First-principles data

Compound	Space group	Method	Theoretical band gap [eV]	measured
SrIrAl$_4$Si$_2$	P4/mmm	r²SCAN	0.00	-
La$_3$BiO$_7$	Cmcm	G0W0 with spin-orbit coupling	3.09	-
lanarkite-type Pb$_2$MoO$_5$	-	DD-RSH-CAM with spin-orbit coupling	4.58	band gap = 4.25 eV (single crystal, optical absorption edge)
Sn$_2$SiO$_6$	C2/c	HSE	3.89	-
ordered AgGaTe$_{1.5}$S$_{0.5}$	C2	HSE	1.43	-
KGaSb$_4$	Pnma	HSE	0.77	-
ordered Sr$_{0.125}$Ca$_{0.875}$Nb$_2$O$_4$	Cm	r²SCANh	2.04	-
V6IrGa	Pm-3	r²SCAN	0.00	-